Calculations on Mo$_2$SSe$_3$ (space group P3m1, trigonal) with GFN1-xTB (tight binding) (remark: doubtful: it relaxed to a cell whose proportions differ from the given one's by over 8%) yield a volume of 19.6 Å³ per atom.

With PBEsol, we obtain for Zr$_3$HfP$_4$ (space group P3m1, trigonal) a volume of 18.0 Å³ per atom.

With HSE06, we obtain for chromium (space group Fm$\bar{3}$m, cubic) a volume of 11.3 Å³ per atom. In the lab, it shows a volume of 12.46 Å³/atom (diffraction).

With rev-vdW-DF2, we obtain for Pt3S2Se2Te2 (space group P3m1) a volume of 20.9 Å³ per atom.

With PBEsol, we obtain for SnCd2ZnSe4 (space group P1) a volume of 26.4 Å³ per atom.

Calculations on GaPtTi$_4$ (space group I422, tetragonal) ((110)-plane biaxial strain: +0.8%) with r2SCAN yield a volume of 16.7 Å³ per atom.

Calculations on Al$_4$Mg$_4$CaSrN$_8$ (space group P1, triclinic) ((001)-plane biaxial strain: +1.5%) with r2SCAN yield a volume of 12.4 Å³ per atom.

Calculations on Zn$_3$Cd$_3$S$_2$Se$_4$ (space group P3m1, trigonal) with HSE06 yield a volume of 24.9 Å³ per atom.

Calculations on ZrNb$_4$C$_3$ (space group P6$_3$/mmc, hexagonal) with PBEsol yield a volume of 13.5 Å³ per atom.

With MACE-MPA-0 (machine-learned potential), we obtain for Ir$_4$Zr$_4$Si$_3$Ge (space group Pm, monoclinic) a volume of 16.5 Å³ per atom.

Calculations on AlMoO$_2$ (space group R$\bar{3}$m, rhombohedral) (pressure: 12 GPa) with PBEsol yield a volume of 10.3 Å³ per atom.

Calculations on MnCrV$_4$ (space group P4/mmm, tetragonal) ((100)-plane biaxial strain: -1.2%) with PET-OMat-S (machine-learned potential) yield a volume of 12.3 Å³ per atom.